formula; space group; case; experiment; method; result
MoVN2; P-6m2; -; -; DFT (PBE); E_f -0.79 eV per atom
CsCl-type cesium iodide; -; P = 8 GPa; CsI (Pm-3m) at ambient pressure: volume 47.62 Å³/atom (diffraction); SCAN; cell volume per atom 36.2 Å^3/atom